Calculated properties

TiNbS3Se (P3m1) was studied in optB88-vdW, where its average DOS within approximately ±0.4 eV of the Fermi level equals 0.582 states/eV per atom.
IrPtNi6Si8 (Pm) was studied in DFT (PBEsol), where its average DOS within approximately ±0.4 eV of the Fermi level equals 0.280 states/eV per atom.
Within DFT (PBE), HfVO4 (Pmn21) is found to have an average DOS within approximately ±0.4 eV of the Fermi level of 0.312 states/eV per atom, a spin polarization around the Fermi energy of 96.93 % and a maximum site-projected spin moment of 1.126 Bohr magnetons.
Within optB88-vdW, Co4NiSi10 (C2/m) (-1.2% uniaxial strain parallel to [010]) is found to have an average DOS within approximately ±0.4 eV of the Fermi level of 0.300 states/eV per atom, a strain energy per atom of 1.102 meV/atom and a uniaxial stress (tension positive) of -2.253 GPa.
TaW2ReSe8 (Pmm2) was studied in rSCAN, where its average DOS within approximately ±0.4 eV of the Fermi level equals 0.358 states/eV per atom.
PdNi6AgIn4 (Pmm2) (+1.5% biaxial strain in the (001) plane) was studied in DFT (PBE), where its average DOS within approximately ±0.4 eV of the Fermi level equals 0.764 states/eV per atom, its strain energy per atom equals 4.002 meV/atom and its average in-plane stress (tensile positive) equals 2.362 GPa.
Within DFT (PBEsol), NbFe6Ge6 (P6/mmm) is found to have an average DOS within approximately ±0.4 eV of the Fermi level of 0.962 states/eV per atom, a spin polarization around the Fermi energy of -41.01 % and a maximum site-projected spin moment of 1.347 Bohr magnetons. Experiment gives NbFe6Ge6 (P6/mmm) an ordered moment of 2.05 μB (for Fe, 2 K, powder neutron diffraction).
Within revTPSS, Hf2ZrTaO8 (Pmm2) (-0.5% equibiaxial strain in (001)) (remark: doubtful) is found to have an average DOS within approximately ±0.4 eV of the Fermi level of 0.289 states/eV per atom.